Calculated properties

According to revTPSS, In4BrCl3 (#8) has a directional harmonic mean hole mass ⟨1/mh*⟩⁻¹ of 0.386 m0.
At the PBE level, tetragonal MgF2 shows a V/N of 11.3 Å3/atom. When it is measured, the volume is 10.88 Å³/atom (diffraction).
At the PBE level, the (0001) surface of Ti (P6/mmm) (14.9 Å film) shows a calculated bandgap energy of 0.00 eV. As measured, bulk Ti (P63/mmc) has a band gap of 0 eV (a metal, no gap).
According to LDA, a sheet of orthorhombic GeS (Pnma) (1 layer) (remark: doubtful: it relaxed to a cell whose proportions differ from the given one's by over 8%) has a calculated bandgap energy of 1.15 eV. Experimentally, GeS (Pnma) has a band gap of 1.6 eV (nanostructure, 60 layers, absorption edge).
According to PBEsol, a two-dimensional (2D) nanosheet of Ge2SSe has an electron affinity χ of 3.41 eV.
According to optB88-vdW, LaY (P3m1) has a density of states within about 0.4 eV of the Fermi energy of 1.535 states/eV per atom.
According to PBEsol, the (11-20) surface of Ti4CN3 (R-3m) (4.5 Å film) has a calculated bandgap energy of 0.00 eV.
At the HSE06 level, the (11-20) surface of Hg2SSe (P3m1) (6.4 Å film) shows an electron affinity χ of 4.18 eV.
At the PBEsol+D3(BJ) level, V_O^0 (next to 2 Mg and 2 Sn) in MgSn3O4 (#25) (32-atom supercell, referenced to the pure elements) (remark: doubtful: it includes the strain energy of another functional's geometry) shows a ΔEf of 4.77 eV.
At the PBE level, a two-dimensional (2D) nanosheet of Bi4TeS5 shows a mean distance to the closest neighbouring atom of 2.821 Å, a height difference Δz between the highest and lowest atoms of 7.042 Å, an a-axis lattice constant of 4.122 Å, a lattice constant b of 7.131 Å, a mean separation ⟨d⟩ between tellurium and its 3 closest neighbors of 3.169 Å and a mean separation ⟨d⟩ between sulfur and its 3 closest neighbors of 2.817 Å.
At the PBE level, Ge_Ga (site 3 of 5) in Ga5AlP3Sb3 (#156) (5% Ge doping) (remark: doubtful: the moment doesn't fit the electron count, so bands are partly filled on this k-mesh) shows a total magnetic moment per cell of 0.553 μ_B and a largest atomic spin magnetic moment of 0.061 μ_B.
According to EAM (force field), the (010) surface plane of MgAl2 (#65) (12.6-Å-thick slab) has an E_surf of 0.72 J/m².